DFT results

We ran PBEsol+U on AgCuBi2Se4 (I-4) (at 4 GPa) and found that its V/N is 27.0 Å3/atom.

We ran PBEsol on Mg2AlBiO6 (R3) and found that its c33 is 270.1 GPa, its c44 is 91.02 GPa, its Poisson's ratio (Hill) is 0.262, its longitudinal wave speed c_L in a polycrystal is 6.918 km/s, its polycrystalline shear wave velocity is 3.927 km/s and its θ_D^el is 590.6 K.

We ran PBEsol on In2AlGaTe4 (I-42m) and found that its V/N is 29.5 Å3/atom.

When BeZn3Se4 (I-42m) is calculated with PET-MAD-S 1.6 (machine-learned potential) (remark: without LO-TO splitting), the ω_max(Γ) is 474 cm⁻¹.

When Mg2Sn2P3As (C2) (+2.25% isotropic strain within the (001) plane) is calculated with HISS, the minimum optical phonon frequency ω_min at the Γ point (imaginary modes negative) is 91.19 cm⁻¹.

When InS (indium monosulfide) (R3m) (-3.6% biaxial strain parallel to (0001), zero out-of-plane strain) is calculated with HSE06+D3(BJ), the calculated direct band gap is 2.256 eV. In the lab, unstrained InS (orthorhombic, Pnnm) shows a smallest direct gap of 2.58 eV (single crystal, 10 K, optical absorption).

We ran DSH on NaNO3 (Pmmn) and found that its calculated bandgap is 8.29 eV.

We ran r²SCAN+D3(BJ) on LiBa2NS (P4/mmm) and found that its calculated bandgap is 0.00 eV.

When Na2YBiTe4 (P2/m) (+2% biaxial strain in the (100) plane) is calculated with r2SCAN, the first-shell Na bond distance (max.) is 3.346 Å and the out-of-plane strain normal to (100) is -1.535 %.

We ran HSE06 on TiNb2Ga (P4/mmm) (remark: doubtful) and found that its ⟨v_F⟩ is 2.911 10⁵ m/s.

When YRhSe (F-43m) is calculated with SCAN+rVV10, the enthalpy of formation is -1.18 eV per atom.

When MnPtF6 (R-3) is calculated with HSE06, the magnetization M is 0.00 Bohr magnetons per atom.

When MgV2S4 (C2/m) (lattice fixed to that of MgV2Se4) is calculated with SOGGA, the magnetization M is 0.05 Bohr magnetons per atom.

When BaCdCO3F2 (P63/m) (lattice fixed to that of BaZnCO3F2) is calculated with HSE03, the calculated direct band gap is 5.392 eV.

We ran r2SCAN on Ta3NbPt (Cm) and found that its V/N is 17.4 Å3/atom.

We ran rVV10 on HfNbSe3Te (P3m1) (remark: without LO-TO splitting) and found that its ω_max(Γ) is 263 cm⁻¹.

We ran HSE06 on MnRh2Al3 (P4/mmm) and found that its c13 is 100.6 GPa, its c33 is 187.2 GPa, its c44 is 112.8 GPa, its maximum site-projected spin moment is 3.672 Bohr magnetons, its Poisson's ratio (Hill) is 0.227 and its longitudinal wave speed c_L in a polycrystal is 6.242 km/s.

We ran HSE06 on ordered Si0.5Ge0.1Sn0.4 (I-4m2) (at 8 GPa) and found that its a is 4.054 Å, its c is 28.68 Å, its volumetric mass density is 4.846 g/cm3, its average nearest-neighbor distance ⟨d_NN⟩ is 2.472 Å, its shortest bond length from Si to its first coordination sphere is 2.391 Å and its first-shell Si bond distance (max.) is 2.511 Å.

We ran SCAN on Heusler TiRu2Ga (Fm-3m) and found that its N(E) within ~0.2 eV of E_F is 0.776 states/eV per atom and its ⟨v_F⟩ is 3.509 10⁵ m/s.

When CrB-type YGe (Cmcm) is calculated with PBEsol, the polycrystalline shear wave velocity is 3.114 km/s and the θ_D^el is 366.2 K.

We ran PBEsol+DMFT on Lu2IrNi3 (R-3m) and found that its largest long-lived d-shell local moment in the paramagnetic state is 0.099 Bohr magnetons, its largest instantaneous d-shell magnetic moment is 1.038 Bohr magnetons and its mass enhancement m*/m is 1.353.

When Na2BaSiTe4 (I-42m) is calculated with vdW-DF-C09, the enthalpy of formation is -0.89 eV per atom.

When wurtzite magnesium selenide (P63mc) (+2% isotropic strain within the (0001) plane) is calculated with r2SCAN, the a is 4.307 Å, the c is 6.686 Å, the volumetric mass density is 3.194 g/cm3, the average nearest-neighbor distance ⟨d_NN⟩ is 2.587 Å, the shortest bond length from Se to its first coordination sphere is 2.587 Å and the first-shell Se bond distance (max.) is 2.599 Å. As measured, unstrained MgSe (cubic) has a density of 4.2 g/cm³. As measured, unstrained MgSe (hexagonal, P63mc) has a = 4.145, c = 6.723 Å.

When YSc6GaN8 (Cmmm) is calculated with PET-MAD-S 1.6 (machine-learned potential), the bulk modulus B_0 is 189 GPa.

We ran PBEsol on Sc2In2AlN5 (R-3m) (at 1.5 GPa) (remark: without LO-TO splitting) and found that its ω_max(Γ) is 666 cm⁻¹.

When BaSrScNbO6 (Cm) is calculated with r2SCAN (remark: without LO-TO splitting), the ω_max(Γ) is 810 cm⁻¹.

We ran r2SCAN on Lu2Nb2S3O5 (P1) and found that its static dielectric constant κ is 30.4.

When ZrMgSi (P-6m2) is calculated with HISS (remark: without LO-TO splitting), the ω_max(Γ) is 467 cm⁻¹.

When Zn2Sn3O8 (C2/m) is calculated with HISS, the calculated bandgap is 4.51 eV.

We ran r2SCAN on MnTiF6 (manganese hexafluorotitanate) (Fm-3m) and found that its enthalpy of formation is -3.42 eV per atom.

We ran HSE06 on CsWBr6 (cesium hexabromotungstate(V)) (R-3m) (+1.5% isotropic strain within the (0001) plane) and found that its calculated bandgap is 0.00 eV.

When LiBaScP2 (I-4m2) is calculated with TASK, the electron band mass is 0.54 m_e.